DFT results

Task: estimate the HSE06 result for As$_2$O$_4$Zn [P4$_2$/mbc].
Answer: calculated smallest valence-to-conduction band separation at the same k-point 4.26 eV

Q: What does HSE06 give for Al$_2$Ni$_6$O$_9$ [R$\bar{3}$]?
A: The calculated smallest valence-to-conduction band separation at the same k-point is 5.06 eV and the crystal density is 5.87 g/cc.

Task: estimate the an optimally tuned hybrid with spin-orbit coupling result for anduoite (As$_2$Ru).
Answer: calculated VBM–CBM gap 0.71 eV
When it is measured, the optical gap is 0.8 eV (300 K, direct, approximate).

Task: estimate the r2SCAN+rVV10 result for LuScSb2 [P4/mmm, No. 123].
Answer: mean atomic volume 26.6 Å^3/atom

Q: What does r2SCAN give for Cd$_4$Ni$_3$O$_{10}$ [P2$_1$/c]?
A: The shear modulus is 46 GPa and the Young modulus is 123 GPa.

Q: What does r2SCAN give for Na$_2$O$_{10}$Ti$_5$ [P2/m]?
A: The crystal density is 3.86 g/cc, the signed distance to the hull of all other phases (positive above) is 101 meV per atom, the crystal binding energy relative to isolated atoms is 6.16 eV/atom and the DOS(E$_F$) is 0.05 per eV per atom.

Q: What does r2SCAN give for NaO$_4$Rh$_2$ [Pmmn]?
A: The mean atomic volume is 12.7 Å^3/atom.
As measured, NaO4Rh2 (Pnma) has a volume of 10.51 Å³/atom (diffraction).

Task: estimate the r2SCAN+rVV10 result for ordered Mg$_{0.25}$Zn$_{0.75}$ [P6$_3$/mmc].
Answer: magnetic moment 0.00 Bohr magnetons per atom

Q: What does r2SCAN+rVV10 give for the (001) facet of Ba$_2$GeNiO$_3$Sc [P4/nmm] (nonmagnetic calculation)?
A: The workfunction is 1.87 eV.

Q: What does r2SCAN give for Rh$_{11}$Ti [P$\bar{3}$m1]?
A: The shear modulus is 155 GPa and the Young modulus is 391 GPa.

Q: What does r2SCAN+U give for FeK$_3$NaO$_8$W [P3m1] (remark: the crystal is unstable)?
A: The energy cost of O$_2$ loss is -1.70 eV per molecule.

Q: What does r2SCAN give for ordered Mg$_{0.5}$Cd$_{0.5}$S [P$\bar{4}$m2]?
A: The formation energy from the elements is -1.23 eV/atom.

Task: estimate the r2SCANh result for Sr8HgSn7O24 [P-1].
Answer: largest site-resolved magnetic moment 0.44 μB and spontaneous magnetization 0.00 T

Q: What does r2SCAN give for the (11$\bar{2}$0) facet of HfMn$_4$Ta [P$\bar{6}$m2]?
A: The surface energy is 2.31 J/m2.

Q: What does r2SCAN+rVV10 give for BaSb2Te4 [Pnma]?
A: The crystal density is 5.99 g/cc, the signed distance to the hull of all other phases (positive above) is 12 meV per atom and the crystal binding energy relative to isolated atoms is 3.21 eV/atom.

Q: What does r2SCAN+rVV10 give for the (112) facet of Be$_8$Cd$_7$PbTe$_{16}$ [P$\bar{4}$]?
A: The surface energy is 0.39 J/m2.

Task: estimate the r2SCAN result for Li$_6$MgTe$_4$ [P4$_2$/nmc].
Answer: K$_0$ 27 GPa

Q: What does r2SCAN give for In$_2$La [Imma]?
A: The K$_0$ is 57 GPa.

Task: estimate the HSE06 result for Ca$_8$O$_{31}$Ta$_{16}$ [Pm].
Answer: calculated VBM–CBM gap 1.83 eV

Q: What does r2SCAN give for SrNb3Br9 [P-1]?
A: The formation energy from the elements is -1.37 eV/atom.

Task: estimate the r2SCAN result for Ca$_2$La$_2$NiO$_8$ [C2/m] (nonmagnetic calculation).
Answer: formation energy from the elements -2.65 eV/atom

Task: estimate the PBEsol result for As$_3$O$_{12}$RbTh$_2$ [C2/c].
Answer: formation energy from the elements -2.29 eV/atom

Q: What does r2SCAN give for PtGe3O8 [P-421m]?
A: The mean atomic volume is 9.7 Å^3/atom.

Q: What does r2SCAN, for its lowest face give for TiV4W8Hg2 [P21/m]?
A: The specific surface energy is 0.36 J/m2 and the WF is 4.25 eV.